Y2Si2S7 (space group C2/m, #12)
functional: DFT-r2SCAN
mean distance from the S site to its first shell of neighbours: 2.116 Å

C3H20N4S10 (space group Fmm2, #42)
functional: rVV10
theoretical smallest direct gap: 1.436 eV

C5H4N2O3S2 (space group P-1), at 0.5 GPa
functional: rVV10
volume: 10.6 Å³/atom
measured: C5H4N2O3S2 (P-1) at ambient pressure: volume = 11.38 Å³/atom (293 K, diffraction)

C26H18Se2 (space group P-1, #2), at 0.5 GPa
functional: TASK
remark: doubtful
hole mass (harmonic mean over directions): 3.646 m_e

Ba3NiNb2O9 (space group P-3m1), -2.25% uniaxial strain along [11-20]
functional: DFT-PBEsol
largest spin moment on one atom: 1.555 μB
energy relative to the unstrained cell: 4.964 meV/atom
uniaxial stress, positive in tension: -5.215 GPa
measured: unstrained Ba3NiNb2O9 (P-3m1): ordered moment = 1.81 μB (for Ni, 2 K, neutron powder diffraction)

Mg3RuPd2InGa2 (space group Amm2, #38)
functional: DFT-HSE06
theoretical band gap: 0.00 eV

SrGeCl6 (space group Fm-3m, #225)
functional: DFT-r2SCAN
shear modulus (Hill average): 8.95 GPa
Young's modulus (Hill average): 24.04 GPa
elastic constant C11: 65.36 GPa
elastic constant C12: 5.55 GPa
elastic constant C44: 2.74 GPa

NiTe2 (nickel ditelluride) (space group R-3m, #166)
functional: rVV10
density: 6.568 g/cm³
mean distance to the nearest neighbour: 2.621 Å
lattice constant a: 3.912 Å
lattice constant c: 17.96 Å
mean distance from the Te site to its 3 nearest neighbours: 2.621 Å
measured: NiTe2 (hexagonal, P-3m1): density = 7.575 g/cm³ (300 K)